Within LDA, Ni$_2$AgIn (space group P$\bar{6}$m2) (remark: doubtful: it includes the strain energy of another functional's geometry) is found to have a formation energy of 0.08 eV atom⁻¹.

Within PBE, nickel monosilicide (NiSi) (space group Fm$\bar{3}$m) (remark: doubtful: it includes the strain energy of another functional's geometry) is found to have a formation energy of 0.04 eV atom⁻¹. Measurements on NiSi (Pnma) find a formation enthalpy of -86.3 kJ/mol.

Within r2SCAN, SnGe$_3$Te$_4$ (space group C2/m) is found to have a formation energy of -0.06 eV atom⁻¹.

Ni4GeSi3 (space group R3) was studied in PET-OMat-S (machine-learned potential), where its formation energy equals -0.32 eV atom⁻¹.

Al$_4$As$_3$ (space group R$\bar{3}$m) was studied in PBEsol, where its formation energy equals -0.17 eV atom⁻¹.

Ba$_3$ZrSn$_2$O$_9$ (space group P4/mmm) was studied in r²SCAN+rVV10 (remark: doubtful: it includes the strain energy of another functional's geometry), where its formation energy equals -2.99 eV atom⁻¹.

Mo$_2$SSe$_2$Te (space group P3m1) (P3m1 order with 27% unlike pairs) was studied in PET-OMAD-S (machine-learned potential) (remark: doubtful: it includes the strain energy of another functional's geometry), where its formation energy equals -0.63 eV atom⁻¹.

Within PBEsol, GaBSb$_2$ (space group P$\bar{4}$m2) is found to have a formation energy of 0.27 eV atom⁻¹.